We ran PET-OMAD-S (machine-learned potential) on half-Heusler lithium zinc arsenide (F-43m) and found that its G_VRH is 41.41 GPa, its modulus of elasticity (Hill average) is 100.2 GPa, its elastic stiffness constant C11 is 103.2 GPa, its elastic stiffness constant C12 is 34.68 GPa, its elastic stiffness constant C44 is 46.98 GPa and its ν (Hill average) is 0.210.
When epsilon-Ag₃Sn (Pmmn) is calculated with PBEsol+SOC, the density of states within about 0.2 eV of the Fermi energy is 0.275 states/eV per atom.
We ran r²SCAN on a neutral Mo-on-V antisite in MoVS2Te2 (P3m1) (24-atom cell, from the pure elements) (remark: doubtful: it includes the strain energy of another functional's geometry) and found that its E_f is 0.74 eV.
When O substituting for N (ON) (next to 6 Mo) in ordered W₀.₂₅Mo₀.₇₅N (P-6m2) (on 1 of 16 sublattice sites) is calculated with DFT-LDA, the a-axis lattice constant is 2.826 Å, the lattice parameter c is 11.31 Å, the doped-site bond distance d_avg, averaged over the 6 nearest neighbours is 2.197 Å and the relative variation of the volume per atom is 0.253 %.
Experiment gives ZrO2 (monoclinic, P21/c) a mean surface energy of 1.9 J/m² (surface enthalpy, derived from calorimetric data). When the (010) surface of monoclinic zirconium(IV) oxide (P2₁/c) (10.5 Å slab) is calculated with r²SCAN (remark: doubtful: it includes the strain energy of another functional's geometry), the surface energy is 2.53 J/m².
We ran GGA-PBEsol on Rh3Te4 (C2/m) and found that its cell volume per atom is 21.4 Å³ per atom.
When the (110) surface of cubic dilithium sulfide (4.0 Å slab) is calculated with HSE06@PBE, the calculated direct band gap is 4.377 eV.
Experimentally, LuAu (Pm-3m) has a volume of 21.35 Å³/atom (diffraction). We ran r²SCAN on B2 LuAu (Pm-3m) and found that its cell volume per atom is 21.6 Å³ per atom.